DFT (r2SCAN) run on YTaO4 (yttrium tantalate) in #36 (remark: doubtful) finished: conduction-band effective mass = 1.59 m_0
MACE-MPA-0 (machine-learned potential) run on Ru2BC in #187, SL with (m, n) = (3, 3) finished: cell volume per atom = 9.9 A^3/atom
DFT (LDA) run on Zr-Ta-Al-Sn compound ZrTa3AlSn in #39, SL with (m, n) = (1, 1) finished: near-Fermi-level density of states (DOS, window half-width ≈ 0.4 eV) = 0.657 states/eV per atom
DFT (PBEsol) run on Sr6Sn2O in P-3m1 finished: VRH shear modulus G = 18.46 GPa, Hill Young's modulus EH = 46.33 GPa, single-crystal elastic constant C11 = 68.46 GPa, single-crystal elastic constant C12 = 15.37 GPa, single-crystal elastic constant C13 = 11.64 GPa, single-crystal elastic constant C33 = 69.54 GPa
DFT (PBEsol) run on C15 Al2Sc in #227 finished: Poisson's ratio (Voigt–Reuss–Hill average) = 0.186, isotropic aggregate VP = 7.875 km s⁻¹, transverse wave speed cT in a polycrystalline solid = 4.890 km s⁻¹, Debye temperature from elastic wave velocities = 614.8 K
hybrid DFT (HSE06) run on Ga3AgAs2Se2 in #115 finished: cell volume per atom = 24.0 A^3/atom
DFT (r2SCAN) run on Co2Mn2SiGe in #164, SL with (m, n) = (2, 2) (remark: doubtful) finished: ΔEf = -0.29 eV/atom
TM run on W-Mo-Ru-Rh compound WMoRuRh in #99, SL with (m, n) = (3, 3) finished: near-Fermi-level density of states (DOS, window half-width ≈ 0.4 eV) = 0.794 states/eV per atom
DFT (PBEsol) run on yttrium zinc nitride Y3ZnN in #221 finished: highest Γ-point phonon frequency of the simulation cell = 403.0 cm-1, Poisson's ratio (Voigt–Reuss–Hill average) = 0.215, isotropic aggregate VP = 5.599 km s⁻¹, transverse wave speed cT in a polycrystalline solid = 3.373 km s⁻¹, Debye temperature from elastic wave velocities = 402.8 K
DFT (LDA) run on MoTaO4 in P2/m finished: calculated band-gap energy = 0.00 eV
HSE06+BSE run on scheelite-type BaMoO4 in I41/a finished: lowest direct exciton binding energy = 2.053 eV, lowest bright exciton energy = 3.976 eV, n(589 nm) with excitonic effects = 1.939
PET-OMAD-S (machine-learned potential) run on Zr-In compound Zr3In in #223 finished: VRH shear modulus G = 31.45 GPa, Hill Young's modulus EH = 84.92 GPa, single-crystal elastic constant C11 = 172.0 GPa, single-crystal elastic constant C12 = 55.65 GPa, single-crystal elastic constant C44 = 20.29 GPa, Poisson's ratio (Voigt–Reuss–Hill average) = 0.350
r²SCAN+D3(BJ) run on MoNbTaZrS8 in #8, SL with (m, n) = (1, 1) finished: cell volume per atom = 19.8 A^3/atom
r²SCAN+rVV10 run on PbO (lead(II) oxide) in #31 finished: crystal density = 9.901 g/cm³, mean nearest-neighbour distance = 2.225 Å, a-axis lattice constant = 3.494 Å, lattice parameter b = 6.044 Å, c lattice constant = 3.546 Å, average nearest-neighbor distance around Pb (CN = 3) = 2.328 Å [lab value: PbO (phase not stated): density 9.5 g/cm³ (293 K)]
DFT (r2SCAN) run on tetrataenite (FeNi) finished: magnetic moment = 1.76 Bohr magnetons per atom [lab value: Fe0.5Ni0.5 (alloy, Fm-3m): saturation moment per atom 1.65 μB (magnetisation)]
DFT (r2SCAN) run on Ga2InAsPSb in #25, SL with (m, n) = (1, 1) finished: cell volume per atom = 25.5 A^3/atom